Computed values

VRuRhZn [P4/nmm] by r2SCAN -> enthalpy of formation -0.47 eV/atom
AlB2-type HoB₂ by PBE -> shear modulus 158 GPa, Young's modulus 361 GPa
LiBeN [P2₁3] by PBE -> enthalpy of formation -0.82 eV/atom
Li₃CoBr₂Cl₃ [C2/m] by r2SCAN+rVV10 -> average volume per atom 19.4 A^3/atom
Sr2ZnBi2 [Pmmn] by r2SCAN -> magnetic moment 0.00 μB per atom
L12 TiNi₃ by r2SCAN -> average volume per atom 11.4 A^3/atom [experiment: TiNi3 (P63/mmc): volume 11.67 Å³/atom (diffraction)]
YVO4 [I41/amd] by PBE -> theoretical density 4.15 g/cm³, energy relative to competing phases -182 meV atom⁻¹, atomisation energy per atom 6.72 eV/atom [experiment: density 4.22 g/cm³ (298 K)]
perovskite BaZrS₃ by r2SCAN+rVV10 -> theoretical density 4.34 g/cm³, energy relative to competing phases -32 meV atom⁻¹, atomisation energy per atom 5.65 eV/atom
Ba₃ZrRuO₇ [I4mm] by r2SCAN -> average volume per atom 15.3 A^3/atom
Na5LiSb2 [P-6m2] by r2SCAN -> r2SCAN-calculated ε_inf 6.92
Cu₂Mn₃O₈ [C2/m] by r2SCAN+U -> net magnetization 0.62 T
Zr₂FeNiGa₂ [Pmn2₁] by PBE -> theoretical density 7.59 g/cm³, atomisation energy per atom 5.06 eV/atom, density of states at the Fermi energy 0.76 per eV per atom
Li₂FeBr₄ [Cmmm] by r2SCAN -> theoretical density 3.99 g/cm³, energy relative to competing phases 7 meV atom⁻¹, atomisation energy per atom 3.17 eV/atom
WMoTe₄ [P6̄m2] by r2SCAN+rVV10 -> calculated band gap 0.91 eV
CaAuSb [P6₃mc] by r2SCAN -> enthalpy of formation -0.92 eV/atom
Ag₂Cr₃O₁₀ [P1] by r2SCAN+U -> enthalpy of formation -1.34 eV/atom
Na₃PSe₂S₂ [P2₁2₁2], gap: G0W0, wavelength: 365, thickness: 500 by r2SCAN with independent particles and G0W0's gap, where absorption reaches 1 per μm (remark: 0.97 eV above the gap) -> absorption onset (α = 1 μm⁻¹) 4.55 eV
La₂Cd₇In₂Bi₉ [Cm] by r2SCAN -> theoretical density 7.82 g/cm³, energy relative to competing phases 57 meV atom⁻¹, atomisation energy per atom 2.27 eV/atom, density of states at the Fermi energy 0.21 per eV per atom
TiNb₂Au [Ama2] by r2SCAN -> magnetic moment 0.00 μB per atom
Mn3FeAsSe3 [Cm] by HSE06 -> calculated band gap 1.68 eV
ZrCl₂ [Pnma] by r2SCAN+D3 -> magnetic moment 0.00 μB per atom
Ba₃CoFe₂O₉ [P6₃mc] by r2SCAN -> enthalpy of formation -2.17 eV/atom
Mn(OH)₃ [P6₃] by r2SCAN+rVV10 -> theoretical density 3.43 g/cm³, energy relative to competing phases 28 meV atom⁻¹, atomisation energy per atom 4.15 eV/atom, density of states at the Fermi energy 0.06 per eV per atom
CrThI₄Br₂ [Immm] by r2SCAN+U -> calculated band gap 2.12 eV